First-principles data

compound & symmetry & case & method & remark & formation energy [eV per atom] & experiment \\
\hline
La₂Pt₃Hg₃ & Amm2, no. 38 & - & DFT-r2SCAN & - & -0.72 & - \\
SrMg₂F₆ & C2/m, no. 12 & - & BEEF-vdW & doubtful: it includes the strain energy of another functional's geometry & -3.80 & - \\
Ir₂CoAl₄ & P4/mmm, no. 123 & - & DFT-r2SCAN & - & -0.82 & - \\
CaPdIn₄ & Cmcm, no. 63 & - & PET-OMat-S (machine-learned potential) & - & -0.45 & - \\
TiOsPb & Cmcm, no. 63 & - & DFT-PBEsol & - & 0.28 & - \\
MnFe₂PdCo₂ & P4mm, no. 99 & - & DFT-HSE06 & - & -0.42 & - \\
ordered Nb₃Al₀.₅Ga₀.₅ & Amm2, no. 38 & - & DFT (LDA) & doubtful: it includes the strain energy of another functional's geometry & -0.18 & - \\
Mo₂Ag₂NiAl₃ & P4mm, no. 99 & - & WC & doubtful: it includes the strain energy of another functional's geometry & 0.09 & - \\
InCu₅ & P3̄m1, no. 164 & - & DFT-PBEsol & - & 0.20 & - \\
A15 V₃Au & Pm3̄n, no. 223 & - & optB86b-vdW & doubtful: it includes the strain energy of another functional's geometry & -0.06 & - \\
CuHg₂GaTe₄ & I4̄2m, no. 121 & - & PBEsol+D3(BJ) & doubtful: it includes the strain energy of another functional's geometry & -0.10 & - \\
Ti₇Co & Im3̄m, no. 229 & - & RPA@r2SCAN & - & 0.07 & - \\
V₂Se₅ & Pmmn, no. 59 & - & rev-vdW-DF2 & - & -0.31 & - \\
SrPtGa₂Si & I4mm, no. 107 & - & DFT-HSE06 & doubtful: it includes the strain energy of another functional's geometry & -0.73 & - \\
TiAl3-type VPt₃ & - & - & AM05 & doubtful: it includes the strain energy of another functional's geometry & -0.46 & formation enthalpy = -110 kJ/mol (direct synthesis calorimetry at 1473 K) \\
BaSr₃Y₂O₆ & C2, no. 5 & - & DFT-r2SCAN & doubtful: it includes the strain energy of another functional's geometry & -2.97 & - \\
La₄PtO₈ & Cmmm, no. 65 & - & r2SCAN+rVV10 & - & -2.98 & - \\
Si₃TeO₈ & C2, no. 5 & - & DFT-r2SCAN & - & -2.52 & - \\
K2MgZrSe3S & C2/m & C2/m order with 44% unlike pairs & DFT-PBEsol & - & -1.36 & - \\
YNiAl4Ge2 & R-3m & - & r2SCAN+rVV10 & - & -0.56 & - \\
B₂CSe & I4̄2d, no. 122 & - & RPA@r2SCAN & - & -0.03 & - \\
thortveitite (scandium pyrosilicate) & - & - & DFT-HSE06 & - & -3.34 & - \\
CaMgAu4 & F-43m & - & DFT-HSE06 & doubtful: it includes the strain energy of another functional's geometry & -0.47 & - \\
VMoB & Cmcm & - & RPA@r2SCAN & - & -0.51 & - \\
Al₄InGaN₂ & P6̄m2, no. 187 & - & DFT-HSE06 & - & -0.34 & - \\
PbVS3 & Cmc21 & - & DFT-r2SCAN & doubtful: it includes the strain energy of another functional's geometry & -0.79 & - \\
Y₂LuHf₃Ir₆ & Immm, no. 71 & - & rVV10+SOC & - & -0.82 & - \\
Ta2Ir5Rh & Amm2 & - & DFT-r2SCAN & doubtful: it includes the strain energy of another functional's geometry & -0.71 & - \\
LiF2H & R-3m & - & SevenNet-0 (machine-learned potential) & - & -2.30 & formation enthalpy = -225.22 kcal/mol (298 K) \\
Ba2CdTe3 & Pnma & - & MACE-MPA-0 (machine-learned potential) & - & -1.36 & - \\
Co₃Ni₃Sn₂ & R3m, no. 160 & - & DFT-PBEsol & - & -0.02 & - \\
TaPt₂Ni & I4̄m2, no. 119 & - & rev-vdW-DF2 & - & -0.61 & - \\